Calculated properties

HSE06 run on CaCo4As2 (P42/mnm, tetragonal) finished: calculated band gap = 0.0 eV
HSE06 run on MgIn2 (C2/c), (001) surface, 13.7 Å film finished: calculated band gap = 0.0 eV
r2SCAN run on SnSi3C (Imm2), (010) surface, 7.5 Å film finished: calculated band gap = 0.0 eV
r2SCAN run on BSiGeP (P-4) finished: calculated band gap = 0.5 eV
r2SCAN run on FrZnAs (P-6m2, hexagonal) finished: calculated band gap = 0.4 eV
HSE06 run on Ga3AlAs3Sb (R3m), (11-20) surface, 6.1 Å film finished: calculated band gap = 0.7 eV
r2SCAN run on Cd4HgTe5 (I-4m2), (100) surface, 4.6 Å film finished: calculated band gap = 1.9 eV; vs measured: bulk Cd4HgTe5 (alloy, F-43m): band gap 1.05 eV (300 K, optical transmission)
HSE06 run on K3OBr (P4/mbm, tetragonal), (100)-oriented surface, 10.9 Å thick film finished: calculated band gap = 1.6 eV
HSE06 run on Zr4SnC2Sb (P-6m2, hexagonal) finished: calculated band gap = 0.0 eV
HSE06 run on Pd5Ag (P4/mmm, tetragonal) finished: calculated band gap = 0.0 eV
HSE06 run on AlCu, slab cut parallel to the (010) plane, thickness t ≈ 8 Å (ordered-cell indices), Sn substitution at the outermost Al sites finished: calculated band gap = 0.0 eV
HSE06+D3(BJ) run on SnGeSb4Te8 (Pm, monoclinic), nanosheet, 1-layer slab finished: calculated band gap = 0.4 eV
HSE06 run on IrZn8 (I4/mmm, tetragonal), (100)-oriented surface, 12.2 Å thick film finished: calculated band gap = 0.0 eV
PBEsol run on Rb4HClBr2 (P2/m, monoclinic) finished: calculated band gap = 3.5 eV
HSE12s run on YZrCo2 (P4/mmm), (110) surface, 6.8 Å film finished: calculated band gap = 0.0 eV
r2SCAN run on Hf2Ni4ZnGa, slab cut parallel to the (10-10) plane, roughly 10 Å in thickness, outermost Ni sites occupied by Pt finished: calculated band gap = 0.0 eV
optB88-vdW run on Hf2PtSe4Te2 (Cm), sheet, 2 layers finished: calculated band gap = 0.2 eV
HSE06 run on ZrMnZn3Cu (R3m) finished: calculated band gap = 0.0 eV
HISS run on AsSeCl (P63mc, hexagonal), nanosheet, 1-layer slab finished: calculated band gap = 2.5 eV
HSE06+D3(BJ) run on Pt3TeSe5 (Cm) finished: calculated band gap = 0.0 eV
vdW-DF-cx run on CsRbH2Br2Cl2 (C2, monoclinic) finished: calculated band gap = 5.0 eV
HSE06 run on CoAl (P213, cubic) finished: calculated band gap = 0.5 eV; vs measured: CoAl (Pm-3m): band gap 0 eV (metallic, no gap)
rev-vdW-DF2 run on SrAuP (I41md, tetragonal), (100)-oriented surface, 6.4 Å thick film finished: calculated band gap = 0.0 eV
HSE06 run on Ca2BiPO6 (Cmc21, orthorhombic) finished: calculated band gap = 4.7 eV